LaLuTaNbO₈ in P2, no. 3, under biaxial strain of -2% in the (010) plane by LAK => electron band mass 3.02 m₀
Na₄GeCS₆ in Cm, no. 8 by PET-MAD-S 1.6 (machine-learned potential) => frequency of the lowest Γ-point optical mode (negative values denote imaginary frequencies) 15.83 1/cm
La₄MgOS₆ in P6₃mc, no. 186, +3% uniaxial strain parallel to [0001] by DFT-r2SCAN => hole eff. mass (directional harmonic avg.) 0.818 m₀
Cs₄InVP₄ in I222, no. 23, [010]–[100] shear strain: +6.75% by PBE+SOC => calculated lowest direct bandgap 0.194 eV
NiFe₂Cr₂O₈ in Cmce, no. 64 by PBE+U => E_form -1.69 eV per atom
CaCdS2O8 in Amm2, +1.2% uniaxial strain along [100] by DFT-PBEsol => calculated lowest direct bandgap 4.003 eV
VBiCl in P3m1 by rev-vdW-DF2 => volume 22.5 A^3/atom
tetragonal BiFeO₃, under biaxial strain of +1.6% in the (001) plane by vdW-DF => net magnetization 0.00 μB per atom; vs experimental value: BiFeO3 (perovskite): saturation moment per atom = 0.01 μB (in a saturating field, 5 K, weak ferromagnetism of canted antiferromagnet, epitaxial film, SQUID magnetometry)
GeSi₃ in Cm, no. 8, -1.5% uniaxial strain parallel to [100] by DFT-PBEsol => calculated lowest direct bandgap 0.529 eV
GaSc5N6 in P-6m2 by DFT-PBE => hole eff. mass (directional harmonic avg.) 0.317 m₀
CdCl2 in R-3m, +0.75% uniaxial strain along [1-100] by LAK => calculated lowest direct bandgap 4.471 eV; vs experimental value: unstrained CdCl2 (R-3m): band gap = 6.4 eV (single crystal, near-normal-incidence reflectance)
2H-Au, hexagonal close-packed starting structure by DFT-PBEsol => volumetric mass density 19.24 g/cc, average nearest-neighbor distance 2.859 Å, unit cell dimension a 2.859 Å, c-axis length 4.802 Å, min. NN distance for Au 2.859 Å; vs experimental value: a = 2.9, c = 4.88 Å (diffraction); Au (fc cubic, Fm-3m): density = 19.3 g/cm³ (293 K)
TiSiN₂O in Cc, no. 9, +0.5% uniaxial strain parallel to [001] by DFT-PBEsol => frequency of the lowest Γ-point optical mode (negative values denote imaginary frequencies) 140.4 1/cm
HfTa2NbSi4 in Pmm2 by DFT (LDA) => DOS near E_F (about ±0.2 eV) 0.441 states/eV per atom
AgLi3H8N4 in I-4, -3% biaxial strain in the (001) plane by revTPSS (remark: doubtful) => hole eff. mass (directional harmonic avg.) 2.551 m₀
B20 MnSi by DFT-PBEsol => DOS near E_F (about ±0.2 eV) 0.617 states/eV per atom, electron spin polarization in an energy window around E_F -50.03 %, maximum site-projected spin moment 1.129 μB; vs experimental value: ordered moment = 0.4 μB (cubic B20, for Mn, 0 K)
Cr₂Cl₅ in C2/c, no. 15 by DFT (LDA) => E_form -1.13 eV per atom
perovskite-type Mn₄C in Pm-3m, no. 221 by DFT-r2SCAN => DOS near E_F (about ±0.2 eV) 0.981 states/eV per atom, electron spin polarization in an energy window around E_F -49.20 %, maximum site-projected spin moment 4.057 μB
CdZnSn2O6 in R3, -2.25% biaxial strain in the (10-10) plane, other dimensions held by DFT-PBEsol => calculated lowest direct bandgap 1.428 eV
LiAuS₂ in Pnnm, no. 58 by DFT (LDA) => hole eff. mass (directional harmonic avg.) 1.134 m₀, G_H 14.57 GPa, polycrystalline Young's modulus (Hill) 40.02 GPa, ν_H 0.374, v_L (polycrystal) 3.417 km s⁻¹
Na₄RuIrO₆ in C2, no. 5, +1.5% strain along the [100] axis, no transverse cell relaxation by DFT-PBEsol => average nearest-neighbor distance 2.108 Å, shortest Ir nearest-neighbour distance 2.050 Å, first-shell Ir bond distance (max.) 2.059 Å
TaNbO₅ in Pm, no. 6 by DFT-PBE (remark: doubtful) => hole eff. mass (directional harmonic avg.) 2.268 m₀
TaRuNiAl in P4mm, no. 99 by DFT-PBEsol => frequency of the lowest Γ-point optical mode (negative values denote imaginary frequencies) 136.1 1/cm
In₅As₃Sb₂ in R3m, no. 160 by MACE-MPA-0+D3(BJ) (machine-learned potential) => E_form -0.10 eV per atom
BaAlS2F in P4/mmm by DFT-PBEsol => elastic stiffness c44 67.90 GPa
InGa₂B₂P₅ in I-4m2, no. 119 by PBE0 => calculated lowest direct bandgap 1.890 eV
CdHg₄S₅ in I-4m2, no. 119, +3% uniaxial strain parallel to [110] by DFT-PBE => average transverse strain -1.252 %
VFeSb in F-43m, on the lattice of NbFeSb by DFT (LDA) => elastic stiffness c44 32.66 GPa, ν_H 0.338, v_L (polycrystal) 5.101 km s⁻¹, shear sound speed (polycrystalline) 2.522 km s⁻¹, Debye temperature from elastic constants 328.9 K
Li₂NbOsSe₆ in R3, no. 146 by SevenNet-0 (machine-learned potential) => volume 20.9 A^3/atom
BiCo₆InN₂ in P4/mmm, no. 123 by RPBE (remark: doubtful: it includes the strain energy of another functional's geometry) => E_form 0.26 eV per atom
Fe₂PtNi₅ in P4/mmm, no. 123 by DFT-PBE (remark: doubtful: it includes the strain energy of another functional's geometry) => E_form -0.12 eV per atom
YHfFe₄ in F-43m, no. 216 by DFT-PBEsol => E_form -0.20 eV per atom